DFT results

At the PBEsol level, GaAlO3 in Cm, no. 8 (+1.5% biaxial strain in (001), no Poisson relaxation) shows a ⟨dNN⟩ of 1.839 Å, a distance from oxygen to the closest atom in its first coordination shell of 1.784 Å and a maximum first-shell bond length around oxygen of 2.072 Å.
At the PET-MAD-S 1.6 (machine-learned potential) level, MoRu in P-6m2 (+1.6% biaxial strain in the (0001) plane) shows a lowest Γ-point phonon frequency excluding acoustic modes (imaginary reported as negative) of 125.7 1/cm.
At the r2SCAN level, Ru3O4 in Fd-3m, no. 227 shows a magnetic moment per atom of 0.20 Bohr magnetons per atom.
At the PBE+D3 level, InGa2N3 in P63mc shows a calculated minimum direct band gap of 0.483 eV.
At the PBEsol level, Li2SO4 in Cmcm, no. 63 shows a lowest Γ-point phonon frequency excluding acoustic modes (imaginary reported as negative) of 113.4 1/cm, an average electronic part of the relative permittivity of 2.611 and a zero-frequency electronic refractive index (directional average) of 1.616. Experiment gives Li2SO4 (monoclinic) a refractive index of 1.465 (at 589 nm, single value).
At the PBE level, Pd2In3 in P-3m1 shows a DOS within ~0.2 eV of EF of 0.310 states/eV per atom, a Drude ħω_p (rms average over x, y and z) of 5.426 eV, a Drude ħω_p (ab-plane component) of 5.811 eV, an intraband plasma energy for polarisation parallel to the c axis of 4.561 eV, an orientation-averaged ρλ product of 15.18 10⁻¹⁶ Ω m² and a basal-plane resistivity scaling figure of merit (ρ0λ) of 13.54 10⁻¹⁶ Ω m².
At the PBEsol level, Rb2NiO2 in I4/mmm, no. 139 shows a bulk modulus B of 28 GPa.
At the HSE06@PBE level, MgI2 in P63mc, no. 186 shows a calculated bandgap of 4.30 eV.
According to LDA, CoNiCu2 in P4mm, no. 99 has an enthalpy of formation of 0.04 eV atom⁻¹.
According to PBEsol, Na4Cr4PAs3 in Pmm2, no. 25 (+2.4% strain along [001], no Poisson relaxation) has a DOS within ~0.4 eV of EF of 0.541 states/eV per atom, a spin polarisation of the electronic states near the Fermi level of -10.70 %, a maximum local spin moment of 2.061 μ_B, an energy difference ΔE with respect to the unstrained lattice of 2.208 meV atom⁻¹ and a uniaxial stress (tension positive) of 1.408 GPa.
According to PBEsol, SrZn2PAs in P3m1, no. 156 has an enthalpy of formation of -0.67 eV atom⁻¹.
According to B3PW91, wurtzite AlP in P63mc, no. 186 (4 GPa) has a calculated minimum direct band gap of 3.893 eV. In the lab, AlP (F-43m) at ambient pressure shows a smallest direct gap of 3.6 eV (298 K).
At the PBE+D4 level, Sb4S2TeSeI4 in Pm, no. 6 (applied [010]–[100] shear of +2.4%) shows a hole effective mass mh* harmonically averaged over directions of 1.830 mₑ, an energy difference ΔE with respect to the unstrained lattice of 0.346 meV atom⁻¹ and a tangential stress of 0.149 GPa.
At the revPBE level, Mg2CdZnSe4 in C2/m, no. 12 shows a calculated minimum direct band gap of 0.599 eV.
According to PBE0@PBE, an isolated sheet of SnPt2S2Te3Se (uniaxial strain of +2.4% parallel to the shortest primitive vector, no Poisson relaxation) (remark: doubtful) has a VBM depth below vacuum of 6.11 eV.
According to PBE, TiO2 (anatase) has a V/N of 11.7 Å³/atom. In the lab, it shows a volume of 11.37 Å³/atom (298 K, diffraction).
According to PET-OMAD-S (machine-learned potential), rhombohedral CsGeBr3 in R3m, no. 160 (+2% biaxial strain in (0001), no Poisson relaxation) has an energy difference ΔE with respect to the unstrained lattice of 2.625 meV atom⁻¹ and a half-trace of the in-plane stress tensor (compression negative) of 0.587 GPa.
At the GW (G₀W₀@PBEsol) level, h-BN in P63/mmc (+1.6% uniaxial strain along [1-100]) shows a calculated minimum direct band gap of 5.058 eV. Experimentally, BN (hexagonal (h-BN), P63/mmc) has a smallest direct gap of 6.4 eV (film, 300 K, photocurrent spectroscopy).
According to PET-OMAD-S (machine-learned potential), HgTe in P3221, no. 154 has an enthalpy of formation of -0.10 eV atom⁻¹. In experiments on HgTe (F-43m), the formation enthalpy is -7.6 kcal/mol (298 K).
At the r2SCAN+rVV10 level, NbTaO4 in Pmn21, no. 31 (remark: doubtful: it includes the strain energy of another functional's geometry) shows an enthalpy of formation of -2.87 eV atom⁻¹.
According to PBE+D3(BJ), TaPt3S6Se2 in P2/m, no. 10 has a distance from platinum to the closest atom in its first coordination shell of 2.381 Å and a maximum first-shell bond length around platinum of 2.530 Å.
At the MACE-MPA-0 (machine-learned potential) level, Ni4HfZrSi4 in Cmmm, no. 65 shows an enthalpy of formation of -0.80 eV atom⁻¹.
At the rSCAN level, Mn2NiAu in P4/mmm, no. 123 shows a magnetic moment per atom of 2.26 Bohr magnetons per atom.
At the HSE06@PBE level, LuAl3O6 in R-3, no. 148 shows a calculated bandgap of 6.69 eV.